{"formula": "FePt4Ni4", "sg": "I4/mmm", "xc": "HSE06", "net moment [μB/atom]": 0.97}
{"formula": "SnCoSm3", "sg": "Pm-3m", "case": "same cell size and shape as La3CoSn", "xc": "mBEEF", "remark": "doubtful", "net moment [μB/atom]": 3.42}
{"formula": "NiIrCa2", "sg": "R3m", "xc": "r2SCAN+D3(BJ)", "net moment [μB/atom]": 0.09}
{"formula": "Zr3V2CN4", "sg": "P3m1", "xc": "optB86b-vdW", "net moment [μB/atom]": 0.06}
{"formula": "CdVI4", "sg": "C2/m", "xc": "vdW-DF2", "net moment [μB/atom]": 0.50}
{"formula": "Ni10PtFe", "sg": "C2/m", "xc": "HSE12", "net moment [μB/atom]": 1.06}
{"formula": "Co4MnEr", "sg": "F-43m", "xc": "HSE06", "net moment [μB/atom]": 2.24}
{"formula": "CaNi4O8", "sg": "R-3m", "case": "+1.5% biaxial strain in the (0001) plane, other dimensions held", "xc": "PBEsol", "net moment [μB/atom]": 0.14}
{"formula": "PdNiPt4Fe6", "sg": "I4/mmm", "xc": "PBEsol", "net moment [μB/atom]": 1.61}
{"formula": "Pt7Ni2", "sg": "P-31m", "case": "at 7.5 GPa", "xc": "LDA", "net moment [μB/atom]": 0.33}
{"formula": "CuSrLiCl5F", "sg": "P1", "xc": "HISS", "net moment [μB/atom]": 0.22}
{"formula": "Mg2OsRuO8", "sg": "P2", "xc": "r2SCAN+SOC", "remark": "doubtful", "net moment [μB/atom]": 0.17}
{"formula": "PtMn2Mo", "sg": "P4/mmm", "xc": "PBEsol+SOC", "remark": "doubtful", "net moment [μB/atom]": 0.47}
{"formula": "InCo2Hf", "sg": "Immm", "xc": "PBEsol", "net moment [μB/atom]": 0.26}
{"formula": "paramontroseite VO2", "case": "(010)-plane biaxial strain: +2.4%", "xc": "optB86b-vdW+SOC", "net moment [μB/atom]": 0.33}
{"formula": "Co4WMoAl6", "sg": "I4/mmm", "xc": "AM05", "net moment [μB/atom]": 0.00}
{"formula": "VAlGaInAs4", "sg": "Pm", "xc": "PBEsol+SOC", "net moment [μB/atom]": 0.25}
{"formula": "GaNiCoZr", "sg": "Imm2", "xc": "HSE06", "net moment [μB/atom]": 0.50}
{"formula": "Al2PbMn", "sg": "I4/mmm", "case": "same cell size and shape as MnGaAl2", "xc": "LAK", "net moment [μB/atom]": 0.71}
{"formula": "V2S3Se", "sg": "Pm", "xc": "r2SCAN+D3(BJ)", "net moment [μB/atom]": 0.33}
{"formula": "SnCoMn2", "sg": "F-43m", "case": "uniaxially strained by -1.2% along [111]", "xc": "r2SCAN", "net moment [μB/atom]": 2.25, "experiment": "unstrained SnCoMn2 (F-43m): saturation moment per atom = 0.745 μB (polycrystal, 5 K, SQUID)"}
{"formula": "NiCoRuW", "sg": "Pmmm", "xc": "WC", "net moment [μB/atom]": 0.18}
{"formula": "Ti2VSe6", "sg": "R-3", "xc": "PBEsol", "net moment [μB/atom]": 0.13}
{"formula": "CuNiRh", "sg": "P4mm", "xc": "HISS", "net moment [μB/atom]": 0.74}